First-principles data

Compound; Symmetry; System; Method; Result; expt.
AcTc2Si2; I4/mmm; -; PBEsol with the coupling to phonons; electronic heat capacity coefficient γel 24.74 mJ/(mol K²); -
KNaSiF6; P312; -; DFT (r2SCAN); "electronic dielectric constant 1.72; wavenumber of the softest optical phonon 38 cm^-1; highest zone-centre phonon wavenumber with the longitudinal-optical (LO) correction 801 cm^-1"; -
Rb3TeO4F; P-43m; -; DFT (r2SCAN); "electronic dielectric constant 2.32; frequency of the lowest-lying optic mode at the zone centre 45 cm^-1; highest zone-centre phonon wavenumber with the longitudinal-optical (LO) correction 825 cm^-1"; -
IrPtP; F-43m; -; DFT (PBEsol); ΔHf -0.35 eV per atom; -
NaMgP; P4/nmm; -; DFT (r2SCAN); magnetic moment 0.00 μB/atom; -
Li2ZnS2; P-4m2; -; r2SCAN+rVV10; "hole effective mass in the heaviest direction 1.00 mₑ; splitting between the top two valence bands at the VBM 0.00 eV; closest approach in energy of the next band to the lowest conduction band in the vicinity of the CBM 0.12 eV; minimum VB1–VB2 splitting over states near the VBM 0.00 eV"; -
Ca(ClO2)2; Ccce; -; r2SCAN+rVV10; V/N 14.0 Å^3/atom; volume 14.84 Å³/atom (293 K, diffraction)
LiCd2BrCl4; Cm; -; r2SCAN+D4; V/N 24.1 Å^3/atom; -
LiTl2; I4/mmm; -; linear response in r2SCAN; λe-ph 0.98; -
KNa2BP2; P42/mnm; -; DFT (r2SCAN); high-frequency dielectric constant ε∞ (r2SCAN) 4.44; -
Li2TaP2; P-3m1; -; DFT (r2SCAN); "density 5.52 g/cm3; energy relative to competing phases 133 meV/atom; cohesive energy Ec 4.30 eV per atom; Fermi-level density of states 0.38 per eV per atom"; -
InGa2AsP2; C2; -; r2SCAN+rVV10; "electron density-of-states effective mass 0.10 mₑ; electron effective mass in the lightest direction 0.10 mₑ; electron effective mass in the heaviest direction 0.11 mₑ; vertical energy gap from the conduction band edge to the next band up 0.47 eV; hole density-of-states effective mass 1.07 mₑ; effective hole mass mh* along the direction of smallest mass 0.36 mₑ"; -
TlSbPo2; R-3m; -; r2SCAN+rVV10; V/N 35.2 Å^3/atom; -
Sc2CF2; P-3m1; -; DFT (r2SCAN); ΔHf -2.70 eV per atom; -
PdAsS; Pmn21; wavelength: 517, thickness: 200; r2SCAN, from the optical spectrum; ωp,intra 4.01 eV; -
Li2PdSn2; P-3m1; -; DFT (PBEsol); ΔHf -0.51 eV per atom; -